Q: What does MACE-MPA-0 (machine-learned potential) give for rhombohedral Pb2CdSnTe4 (R-3m, rhombohedral) (remark: without LO-TO splitting)?
A: The highest zone-center phonon is 134 cm⁻¹.

Q: What does DFT (PBEsol) give for MgZn2Hg2Te5 (Imm2) (remark: without LO-TO splitting)?
A: The highest zone-center phonon is 277 cm⁻¹.

Task: estimate the DFT (PBEsol) result for tetragonal CsLiZnSe2 (I-4m2, tetragonal) (remark: without LO-TO splitting).
Answer: highest zone-center phonon 371 cm⁻¹

Task: estimate the DFT (PBEsol) result for hexagonal BaF2 (remark: without LO-TO splitting).
Answer: highest zone-center phonon 322 cm⁻¹
Measurements on BaF2 (fluorite, Fm-3m) find a highest zone-centre phonon of 240.9 cm⁻¹ (single crystal, 300 K, Raman spectroscopy).